crystal  space group  case  experimental value  functional  volume [Å³ per atom]
YGaN2  P-4m2  at 2.5 GPa  -  PBEsol  14
RbO₃I  R3m, No. 160  -  RbO3I (Pm-3m): volume 18.47 Å³/atom (diffraction)  LDA  17
AlB2-type TaB2  P6/mmm  -  volume 8.81 Å³/atom (diffraction)  MACE-MPA-0 (machine-learned potential)  9
antifluorite sodium monoxide  -  -  volume 14.25 Å³/atom (diffraction)  PET-MAD-S 1.6+D3(BJ) (machine-learned potential)  13
NaTiS₂ (sodium titanium disulfide)  R3̄m, No. 166  -  volume 17.87 Å³/atom (diffraction)  PET-OMAD-S (machine-learned potential)  18
zinc-blende ZnS  F-43m  -  volume 19.78 Å³/atom (diffraction)  PET-OMat-S (machine-learned potential)  20
TiRhRuTa  P4mm, No. 99  -  -  PET-OMat-S (machine-learned potential)  15
Ti₄CN₂  I4/mmm, No. 139  -  -  PBEsol  11
KCsBr₂  P4/mmm, No. 123  -  -  PET-OMAD-S (machine-learned potential)  42
rock-salt magnesium monosulfide  -  uniaxial [001] strain of +1%  unstrained MgS (Fm-3m): volume 17.61 Å³/atom (diffraction)  PBEsol  17
AlScN₂  P4̄m2, No. 115  +0.75% biaxial strain parallel to (100)  -  PBEsol  12
AgAlS2  P3m1  +1.5% uniaxial strain along [0001]  unstrained AgAlS2 (P3m1): volume 18.14 Å³/atom (diffraction)  r²SCAN  18
Zr₃YB₈  P6/mmm, No. 191  -  -  PBE  11
alpha-Zr₂N₂S  -  -1% biaxial strain parallel to (0001)  unstrained Zr2N2S (P-3m1): volume 14.43 Å³/atom (diffraction)  PET-MAD-S 1.6 (machine-learned potential)  14
β1-ZnNi  P4/mmm, No. 123  -  volume 12.19 Å³/atom (diffraction)  PBE  12
Ga₂Ni₂Lu  I4/mmm, No. 139  -  -  PET-OMat-S (machine-learned potential)  16
K₄ICl₃  Pm3̄m, No. 221  -  -  PBE  37
RuTaN  P4/nmm, No. 129  -  -  r²SCAN  12
A15 GaMo₃  Pm3̄n, No. 223  -  volume 15.11 Å³/atom (300 K, diffraction)  LDA  15
rock-salt calcium monosulfide  -  -  volume 23.03 Å³/atom (diffraction)  PBEsol+D3  22
Ti₂CSn MAX phase  -  -  -  LDA  14
Pd (palladium)  -  +0.75% biaxial strain parallel to (001)  unstrained Pd (Fm-3m): volume 14.71 Å³/atom (diffraction)  PBEsol  15
NbTa₂TiN₄  I4̄m2, No. 119  -  -  r²SCAN  10
layered hexagonal scandium(III) nitride  -  -  ScN (Fm-3m): volume 10.94 Å³/atom (diffraction)  PBEsol  13
cubic dimagnesium germanide  -  pressurized to 1.5 GPa  -  LDA  21
Al4SbP3  P-43m  -  -  PET-OMAD-S (machine-learned potential)  22
Sn₂NiAg  P3̄m1, No. 164  -  -  r²SCAN  20
AgTi₂  I4/mmm, No. 139  -  -  EAM (force field)  18
γ-titanium monoaluminide  P4/mmm, No. 123  uniaxial [110] strain of +2%  -  LDA  15
K3NaF4  Pm-3m  -  -  PBEsol  17
B1 lanthanum monophosphide  -  -  volume 27.34 Å³/atom (diffraction)  rSCAN  28
SiGe  P6̄m2, No. 187  -  -  PET-MAD-S 1.6 (machine-learned potential)  21